First-principles data

monoclinic TaYSr2O6 (space group P2_1/c) by HSE -> theoretical band gap 5.52 eV [observed: band gap = 4.7 eV (powder, diffuse reflectance)]